First-principles data

At the DFT (PBEsol) level, Cd$_6$S$_5$Te (space group C2) shows an average volume per atom of 26.1 A^3/atom. At the r2SCAN meta-GGA level, La$_2$CuIrAs$_2$O$_2$ (space group P-4m2) (-1.5% (001) biaxial strain) shows an average volume per atom of 18.0 A^3/atom. Experiment gives Al6C3N2 (R-3m) at ambient pressure a volume of 11.08 Å³/atom (diffraction). At the MACE-MPA-0 (machine-learned potential) level, Al6C3N2 (space group R-3m) (at 12 GPa) shows an average volume per atom of 10.9 A^3/atom. According to HSE06 hybrid DFT, HfSe$_2$ (space group Pca2$_1$) has an average volume per atom of 22.6 A^3/atom. According to TPSS, Au$_2$SnSb (space group P-6m2) has an average volume per atom of 23.5 A^3/atom. At the PET-MAD-S 1.6 (machine-learned potential) level, Ca8Ni3Pt (space group Pm) shows an average volume per atom of 29.5 A^3/atom. At the EAM (force field) level, TaCu$_5$ (space group P-62m) shows an average volume per atom of 12.4 A^3/atom. According to DFT (PBEsol), Cs2KYBr6 (space group #225) (+3.6% (001) biaxial strain) has an average volume per atom of 42.0 A^3/atom. At the PET-MAD-S 1.6 (machine-learned potential) level, Mg2LaTaO6 (space group R-3) (at 5 GPa) shows an average volume per atom of 12.4 A^3/atom. At the r2SCAN meta-GGA level, NiAg (space group Pmma) shows an average volume per atom of 13.9 A^3/atom. According to r2SCAN meta-GGA, In$_4$PAsSb$_2$ (space group Aem2) (at 1 GPa) has an average volume per atom of 30.3 A^3/atom. According to SevenNet-l3i5 (machine-learned potential), ordered MgS$_{0.5}$Te$_{0.5}$ (space group P-4m2) has an average volume per atom of 28.3 A^3/atom. At the HSE06 hybrid DFT level, Al2Mo5 (space group C2/m) shows an average volume per atom of 15.3 A^3/atom. At the MACE-MPA-0 (machine-learned potential) level, Mg$_2$CuInSe$_4$ (space group P1) (Cm-type order, 54% pairs of dissimilar atoms) shows an average volume per atom of 26.2 A^3/atom. According to r2SCAN+D3(BJ), ZrPt4Se8Te2 (space group P3m1) has an average volume per atom of 22.7 A^3/atom. At the HSEsol level, PbHgSSe (space group P3m1) shows an average volume per atom of 31.0 A^3/atom. According to DFT (PBEsol), MoAu$_5$ (space group P-62m) (+2% (0001) biaxial strain) has an average volume per atom of 17.0 A^3/atom. In the lab, Li2PtAl (F-43m) shows a volume of 13.47 Å³/atom (diffraction). According to AM05, Li$_2$PtAl (space group F-43m) has an average volume per atom of 13.5 A^3/atom. At the r2SCAN meta-GGA level, NaBe2Zn2P3 (space group R3m) (R3m order with 67% unlike pairs) shows an average volume per atom of 16.6 A^3/atom. According to SevenNet-0 (machine-learned potential), RuCo4Ni3 (space group Pmm2) has an average volume per atom of 11.2 A^3/atom. When Na3TaF8 (C2/c) at ambient pressure is measured, the volume is 12.42 Å³/atom (diffraction). At the DFT-LDA level, Na$_3$TaF$_8$ (space group C2/c) (at 6 GPa) shows an average volume per atom of 10.6 A^3/atom. At the r2SCAN meta-GGA level, ZnCuMo$_2$O$_8$ (space group P-1) (at 16 GPa) shows an average volume per atom of 10.0 A^3/atom. As measured, TiFeSi (Ima2) has a volume of 13.23 Å³/atom (diffraction). At the PET-OMat-S (machine-learned potential) level, TiFeSi (space group P6$_3$/mmc) shows an average volume per atom of 13.0 A^3/atom. According to r2SCAN+D3(BJ), Sr2AgAuBi2 (space group P-4m2) has an average volume per atom of 29.8 A^3/atom. Experiment gives InAgO2 (R-3m) a volume of 14.63 Å³/atom (diffraction). According to r2SCAN-L, 2H-InAgO$_2$ has an average volume per atom of 15.0 A^3/atom. In experiments on LiCrS2 (P-3m1), the volume is 15.57 Å³/atom (diffraction). At the PET-OMat-S (machine-learned potential) level, LiCrS$_2$ (space group C2/m) shows an average volume per atom of 15.9 A^3/atom. At the PET-OMat-S (machine-learned potential) level, V$_3$Rh$_3$Co$_2$ (space group Immm) (at 12 GPa) shows an average volume per atom of 12.2 A^3/atom. In experiments on VO2 (P42/mnm), the volume is 9.77 Å³/atom (diffraction). At the PET-OMat-S (machine-learned potential) level, rutile VO2 (space group P42/mnm) shows an average volume per atom of 10.3 A^3/atom. According to HSE06 hybrid DFT, Ca$_2$Mg$_2$SiGe (space group Cm) has an average volume per atom of 23.0 A^3/atom. According to DFT-LDA, Sc$_2$C (space group P-3m1) (-2.25% (0001) biaxial strain) has an average volume per atom of 16.4 A^3/atom. According to MACE-MPA-0+D3(BJ) (machine-learned potential), Bi3Se3O2 (space group I4/mmm) has an average volume per atom of 22.5 A^3/atom. According to OFR2, Ga$_3$As$_2$Sb (space group P-3m1) has an average volume per atom of 20.1 A^3/atom.